Simulation summary

Crystal  Symmetry  Functional  Remark  Result  experiment
trigonal GdBiI6  P-31c  r2SCAN+rVV10  -  E_form -1.05 eV atom⁻¹  -
MgAg2Sn  Pmma  DFT (PBE)  -  net spin moment 0.00 μB per atom  -
orthorhombic ScMoB3  Cmcm  r2SCAN meta-GGA  -  ρ_calc 5.79 g/cm3; cohesive energy 6.40 eV atom⁻¹; DOS at the Fermi level 0.18 per eV per atom  -
tetragonal BaSrScNbO6  I-4  HSE06 hybrid DFT  -  net spin moment 0.00 μB per atom  -
HgCr2O4  Fd-3m  r2SCAN+rVV10  the magnetic order is undecided  maximum magnetic moment on an individual atom 2.46 μ_B; μ0M 0.86 T; FM stabilisation energy against the most favourable competing order 0.0 meV per magnetic atom  ordered moment 1.74 μB (for Cr, assuming a single magnetic phase, at a low temperature, by neutron diffraction, on a polycrystal)
monoclinic LiBe2AlF8  C2/m  r2SCAN meta-GGA  -  E_form -3.52 eV atom⁻¹  -
orthorhombic BaSi2O5 (barium disilicate)  Cmc2_1  DFT (PBE)  -  ρ_calc 3.44 g/cm3; cohesive energy 6.18 eV atom⁻¹  BaSi2O5 (sanbornite (β, orthorhombic), Pnma): density 3.7 g/cm³
rhombohedral AcSI  R-3m  HSE06 with spin-orbit coupling  -  ΔEg (smallest vertical gap minus band gap, HSE06 with SOC) 0.27 eV; HSE06 energy gap without minus with spin-orbit interaction 0.11 eV  -
K2OsSnH6  P3m1  r2SCAN meta-GGA  -  atomic volume 24.5 Å^3/atom  -
RaSr2Bi2  C2/c  r2SCAN+rVV10  -  E_form -1.00 eV atom⁻¹  -
monoclinic Li3AuC4  C2/m  r2SCAN meta-GGA  -  net spin moment 0.00 μB per atom  -
triclinic ordered ReSe1.5S0.5  P-1  r2SCAN+rVV10  -  E_form -0.51 eV atom⁻¹  -
cubic KNaCaSn  F-43m  r2SCAN meta-GGA  -  calculated bandgap energy 1.03 eV  -
rhombohedral TlY2AsSe2  R-3m  r2SCAN+rVV10  -  net spin moment 0.00 μB per atom  -
LiCaAlF6  P312  HSE06 hybrid DFT  -  calculated bandgap energy 9.91 eV  LiCaAlF6 (P-31c): band gap 12.65 eV (single crystal, synchrotron VUV reflection and luminescence excitation spectra)
cubic Ra2LaPaO6  Fm-3m  HSE06 hybrid DFT  -  calculated minimum direct band gap 4.90 eV; ρ_calc 8.16 g/cm3  -